Experiment gives Fe3O4 (magnetite, Fd-3m) a formation enthalpy of -1118.4 kJ/mol (298.15 K).
Q: What does r2SCAN+U give for Fe₃O₄ (Imma)?
A: The E_form is -1.65 eV per atom.

Task: estimate the hybrid DFT (HSE06) result for TlV2O5 (P4/n).
Answer: calculated smallest direct gap 3.09 eV

Q: What does r2SCAN+rVV10 give for TiVO₄ (Cmc2₁)?
A: The calculated energy gap is 0.06 eV.

Task: estimate the r2SCAN+U result for KLaFe₄O₈ (P3̄1m).
Answer: mass density 4.29 g/cc and E_hull (compound itself excluded from the hull) 24 meV atom⁻¹

Task: estimate the PBEsol+DMFT at 600 K, paramagnetic result for KNiO₂ (C2/m) (double counting: following, kelvin: 600).
Answer: PM-phase electronic gap within DMFT 1.7 eV, largest persistent on-site moment along one axis in the paramagnetic DMFT solution 1.1 Bohr magnetons and largest DMFT instantaneous local moment m_inst along the spin quantisation axis 1.35 Bohr magnetons

Q: What does rev-vdW-DF2 give for PdBr4 (Cmmm)?
A: The E_form is -0.18 eV per atom.

Q: What does DFT (r2SCAN) give for YHg₂ (P6/mmm)?
A: The bulk modulus B is 74 GPa.

Task: estimate the DFT (r2SCAN) result for BaZnOS (Cmcm).
Answer: mass density 5.32 g/cc and E_hull (compound itself excluded from the hull) -24 meV atom⁻¹

Q: What does PBE+D3 give for N₂S₆O₄ (P1)?
A: The magnetic moment is 0.00 μB/atom.

Q: What does a learned potential, harmonic, on a structure that the potential relaxed and DFT didn't give for Ba₄MnO₅ (Pmmn)?
A: The wavenumber of the lowest-lying q = 0 optical phonon computed with an ML potential (negative for an unstable mode) is 29 cm^-1, the highest Γ-point phonon frequency without LO-TO splitting (machine-learning potential) is 594 cm^-1, the lowest phonon frequency at cell-doubling wavevectors from a machine-learning potential (negative if imaginary) is 15 cm^-1, the MLIP minimum phonon frequency ω_min (negative if imaginary, otherwise 0) is 0 cm^-1, the highest phonon frequency from a machine-learned interatomic potential is 600 cm^-1 and the MLIP-predicted mean phonon wavenumber is 197 cm^-1.

Measurements on CoV2O6 (P-1) find a volume of 11.04 Å³/atom (diffraction).
Q: What does DFT (r2SCAN) give for CoV2O6 (C2)?
A: The average volume per atom is 21.8 Å3/atom.

Task: estimate the rev-vdW-DF2 result for Ba2N (R-3m).
Answer: magnetic moment 0.00 μB/atom

Task: estimate the DFT (r2SCAN) result for Ti₂RuAu₂ (I4/mmm) (spin-restricted).
Answer: bulk modulus B 191 GPa

Task: estimate the r2SCAN+U fit to orders, Monte Carlo result for Ac2NiMnO6 (I4/m).
Answer: Curie temperature from exchange parameters fitted to energies of magnetic configurations 322 K

Task: estimate the r2SCAN+rVV10 result for Ca₃Fe₂O₅Br₂ (I4mm).
Answer: magnetic moment 0.00 μB/atom

Task: estimate the DFT (r2SCAN) result for Mg₂Al (P6̄2m).
Answer: average volume per atom 20.3 Å3/atom

Task: estimate the DFT (r2SCAN) result for MnRhIr2Si2 (Pm).
Answer: maximum on-site magnetic moment 3.91 Bohr magnetons, saturation magnetic polarisation Js 0.00 T, magnitude of the spin polarization at the Fermi level 0.0 % and energetic preference for ferromagnetism over the lowest-lying alternative ordering -25.4 meV per magnetic atom

Q: What does DFT (r2SCAN) give for LaPdGa₂ (Cmcm)?
A: The bulk modulus B is 68 GPa.

Q: What does r2SCAN+rVV10 give for LiSrN (P4₂/mmc)?
A: The calculated energy gap is 0.58 eV.

Task: estimate the r2SCAN+D4 result for PtBrCl (Cm).
Answer: calculated smallest direct gap 1.50 eV

Task: estimate the DFT (r2SCAN) result for Cu3ZrF13 (Cm).
Answer: maximum on-site magnetic moment 1.24 Bohr magnetons and saturation magnetic polarisation Js 0.31 T

Q: What does PET-MAD corrected by r2SCAN give for AlPaO₄ (I4₁/amd) (temperature: 1200)?
A: The thermal expansion anisotropy (α_max − α_min along the cell axes) from 300 K to 1200 K in MD with a DFT-corrected potential is 3.0 ppm/K and the magnitude of the average coefficient of linear thermal expansion between 300 and 1200 K is 5.5 ppm/K.

Task: estimate the DFT (r2SCAN) result for LiGdS₂ (R3̄m).
Answer: mass density 4.53 g/cc, E_hull (compound itself excluded from the hull) -32 meV atom⁻¹ and E_coh 4.95 eV per atom

Q: What does DFT (PBE) give for Zr₂Fe₃Ga (R3̄m)?
A: The E_form is -0.37 eV per atom.